Calculated properties

At the hybrid DFT (HSE06) level, MnGa2Se4 (I-4) (spins up-down-up-down) shows a largest spin moment on one atom of 4.437 μB and an energy relative to the parallel start of -1.728 meV per Mn atom. When MnGa2Se4 (I-4) is measured, the ordered moment is 4.8 μB (for Mn, neutron powder diffraction at 4.2 and 3 K).

According to mTASK, V3PO7 (R3m) (↑↑↓ spin order) has a largest spin moment on one atom of 1.991 μB.

According to HSE06+D3(BJ), Cu2MoCl6 (R-3) (+1.5% biaxial strain in the (0001) plane) has a largest spin moment on one atom of 1.785 μB.

According to hybrid DFT (HSE06), SrRuNi3O8 (R-3m) has a largest spin moment on one atom of 2.148 μB.

At the HSEsol level, Cr2BiTe6 (P-31m) shows a largest spin moment on one atom of 3.145 μB.

According to WC, Ta2VO6 (P4_2/mnm) (under biaxial strain of +3% in the (001) plane) (remark: not the ground state) has a largest spin moment on one atom of 1.981 μB.

According to PBE+U, MnBi2Ta2O9 (Cmc2_1) has a largest spin moment on one atom of 4.630 μB.

According to DFT (LDA), cubic perovskite TlNiF3 (Pm-3m) has a largest spin moment on one atom of 1.518 μB.